DFT results

In experiments on Co2Y (Fd-3m), the band gap is 0 eV (a metal, no gap). r2SCAN meta-GGA predicts that Co$_{2}$Y (I4$_{1}$/amd, tetragonal) has a calculated energy band gap of 0.00 eV. HSE06 hybrid DFT predicts that ClRhS (P3m1, trigonal) has a calculated energy band gap of 2.58 eV. HSE06 hybrid DFT predicts that As$_{2}$CdSr$_{2}$ (Cmc2$_{1}$, orthorhombic) has a calculated energy band gap of 1.25 eV. HSE06 hybrid DFT predicts that Ca$_{2}$CoO$_{4}$ (P2$_{1}$/c, monoclinic) has a calculated energy band gap of 3.09 eV. As measured, LiVO3 (C2/c) has a band gap of 3.1 eV (powder, 295 K, diffuse reflectance). HSE06 hybrid DFT predicts that clinopyroxene-type lithium metavanadate has a calculated energy band gap of 4.65 eV. HSE06 hybrid DFT predicts that monoclinic FeMoO3 (C2/m) has a calculated energy band gap of 1.00 eV. r2SCAN meta-GGA predicts that Ba$_{3}$Bi$_{4}$Sn$_{3}$ (Cmmm, orthorhombic) has a calculated energy band gap of 0.00 eV. HSE06 hybrid DFT gives FeK$_{3}$O$_{2}$ (P4$_{1}$2$_{1}$2, tetragonal) a calculated energy band gap of 2.63 eV. r²SCAN+U predicts that FeO$_{5}$ScZn$_{2}$ (P2/m, monoclinic) has a calculated energy band gap of 2.81 eV. r2SCAN meta-GGA gives Ca$_{2}$Fe$_{2}$N$_{5}$Ta (C2/m, monoclinic) a calculated energy band gap of 1.00 eV. HSE06 hybrid DFT predicts that F$_{10}$HN$_{3}$O$_{16}$P$_{2}$Zr$_{4}$ (P1, triclinic) has a calculated energy band gap of 4.19 eV. HSE06 hybrid DFT predicts that Ba$_{3}$Na$_{2}$O$_{8}$Pd$_{4}$ (Pm, monoclinic) has a calculated energy band gap of 3.13 eV. HSE06 hybrid DFT gives Ag$_{3}$Bi$_{2}$Cs$_{3}$ (Cmcm, orthorhombic) a calculated energy band gap of 0.96 eV. r2SCAN meta-GGA gives AlN$_{3}$Ti$_{2}$ (I4/mmm, tetragonal) a calculated energy band gap of 0.00 eV. HSE06 hybrid DFT predicts that Cs$_{2}$SrTe$_{2}$ (Ibam, orthorhombic) has a calculated energy band gap of 2.77 eV. When CoBr2 (P-3m1) is measured, the band gap is 3.0 eV (film, 1 layer, scanning tunnelling spectroscopy). HSE06 hybrid DFT gives CoBr$_{2}$ (cobalt(II) bromide) (Pnnm, orthorhombic) a calculated energy band gap of 3.32 eV. r²SCANh gives ZnHfWO6 (R3) a calculated energy band gap of 4.31 eV. HSE06 hybrid DFT gives Mo3O5 (P-1) a calculated energy band gap of 0.92 eV. r2SCAN meta-GGA gives B$_{3}$Li$_{2}$NO$_{4}$ (Pm, monoclinic) a calculated energy band gap of 6.75 eV. HSE06 hybrid DFT predicts that B$_{50}$C$_{2}$Mg (P-4, tetragonal) has a calculated energy band gap of 2.18 eV. HSE06 hybrid DFT predicts that Fe3GaO6 (R3) has a calculated energy band gap of 3.35 eV. In the lab, GeTe (amorphous) shows an optical gap of 0.5 eV (300 K, photon energy where absorption coefficient is 100 cm-1, optical absorption). HSE06 hybrid DFT gives cubic GeTe (Fm-3m) a calculated energy band gap of 0.42 eV. r2SCAN meta-GGA predicts that Al$_{4}$PtRh$_{3}$ (P4/mmm, tetragonal) has a calculated energy band gap of 0.00 eV. HSE06 hybrid DFT predicts that HgK$_{3}$N$_{5}$O$_{11}$ (Pnma, orthorhombic) has a calculated energy band gap of 4.22 eV. In the lab, V2O5 (orthorhombic layered (Pmmn)) shows an optical gap of 2.3 eV (single crystal, 300 K, transmission EELS). HSE06 hybrid DFT predicts that V$_{2}$O$_{5}$ (vanadium pentoxide) (P2$_{1}$/m, monoclinic) has a calculated energy band gap of 3.29 eV. r²SCAN+U gives Li4Mn3V(PO4)4 (Pm) a calculated energy band gap of 2.72 eV. HSE06 hybrid DFT gives AlCo$_{2}$LaO$_{5}$ (P2$_{1}$, monoclinic) a calculated energy band gap of 3.48 eV. r2SCAN meta-GGA predicts that InNb$_{2}$Sn (P-6m2, hexagonal) has a calculated energy band gap of 0.00 eV. HSE06 hybrid DFT gives Fe$_{2}$Se$_{3}$ (iron(III) selenide) (C2/c, monoclinic) a calculated energy band gap of 1.57 eV. HSE06 hybrid DFT predicts that LaTe$_{2}$Tl (Fm-3m, cubic) has a calculated energy band gap of 1.04 eV. r2SCAN meta-GGA gives Fe$_{4}$Ir$_{6}$Sn$_{8}$Ta$_{7}$Ti (R3m, rhombohedral) a calculated energy band gap of 0.00 eV. r2SCAN meta-GGA predicts that TiIn2Ge (P21) has a calculated energy band gap of 0.00 eV.